Computed values

At the DFT-LDA level, W2TaSi2C5 (P3m1, no. 156) (remark: doubtful: it includes the strain energy of another functional's geometry) shows a heat of formation of 0.3 eV atom⁻¹.
Experiment gives AuSn4 (η, Aea2) a formation enthalpy of -38.7 kJ/mol (273 K). According to MACE-MPA-0 (machine-learned potential), η-AuSn4 (Ccce, no. 68) has a heat of formation of -0.1 eV atom⁻¹.
According to SevenNet-l3i5 (machine-learned potential), KIrS2 (P-3m1) has a heat of formation of -0.6 eV atom⁻¹.
According to DFT-LDA, LiZrNO (P-6m2, no. 187) has a heat of formation of -2.4 eV atom⁻¹.
According to r2SCAN meta-GGA, BaZn2GeSn (I4mm) has a heat of formation of -0.4 eV atom⁻¹.
At the RPA@r²SCAN level, K2TiH6 (P-62m, no. 189) shows a heat of formation of -0.3 eV atom⁻¹.
According to r2SCAN meta-GGA, PbHfO3 (R-3, no. 148) has a heat of formation of -2.7 eV atom⁻¹.
According to PET-MAD-S 1.6 (machine-learned potential), Al3BP4 (Pmm2, no. 25) has a heat of formation of -0.5 eV atom⁻¹.
At the HSE06 hybrid DFT level, CaLaSe2 (P4/mmm, no. 123) (remark: doubtful: it includes the strain energy of another functional's geometry) shows a heat of formation of -2.2 eV atom⁻¹.
At the HSE06+D3(BJ) level, ReTiMoS6 (P3m1, no. 156) (remark: doubtful: the cell isn't fully relaxed) shows a heat of formation of -1.0 eV atom⁻¹.
At the DFT (PBEsol) level, IrBiTe (Pca2_1, no. 29) shows a heat of formation of -0.2 eV atom⁻¹.
According to r²SCAN+rVV10, Cu2MgSiS3Te (Cm, no. 8) has a heat of formation of -0.7 eV atom⁻¹.
According to PET-OMAD-S (machine-learned potential), NbMoSiGe (Pmm2, no. 25) has a heat of formation of -0.3 eV atom⁻¹.
At the r2SCAN meta-GGA level, LaYCu2Ga2 (P-3m1, no. 164) shows a heat of formation of -0.5 eV atom⁻¹.
At the r2SCAN meta-GGA level, AgCu2 (Immm, no. 71) (remark: doubtful: it relaxed to a cell whose proportions differ from the given one's by over 8%) shows a heat of formation of 0.1 eV atom⁻¹.
In the lab, Al4CO4 (Cmc21) shows a formation enthalpy of -2303 kJ/mol (powder, 298.15 K, vapour pressure measurements). According to r²SCAN+rVV10, Al4CO4 (Cmc21) has a heat of formation of -2.5 eV atom⁻¹.
At the DFT-LDA level, InGa2AlO6 (R-3) shows a heat of formation of -2.4 eV atom⁻¹.
At the BEEF-vdW level, Ru3RhAl4 (Cmmm, no. 65) shows a heat of formation of -0.8 eV atom⁻¹.
According to r2SCAN meta-GGA, Lu2Sc2S4BrCl3 (Fmm2, no. 42) (remark: doubtful: it includes the strain energy of another functional's geometry) has a heat of formation of -2.3 eV atom⁻¹.
At the revTPSS level, Pb4SSe2Te (P4/mmm) shows a heat of formation of -0.5 eV atom⁻¹.
According to r2SCAN meta-GGA, Cd5SnS4Se2 (P-3m1, no. 164) has a heat of formation of -0.7 eV atom⁻¹.
According to RPA@r²SCAN, HfTeH2 (R-3m, no. 166) has a heat of formation of -0.5 eV atom⁻¹.
According to rVV10, Mg5S4Te (R3m, no. 160) (remark: doubtful: it includes the strain energy of another functional's geometry) has a heat of formation of -1.4 eV atom⁻¹.
At the DFT-LDA level, Y3Sc2GaN6 (Cmmm, no. 65) (remark: doubtful: it includes the strain energy of another functional's geometry) shows a heat of formation of -1.7 eV atom⁻¹.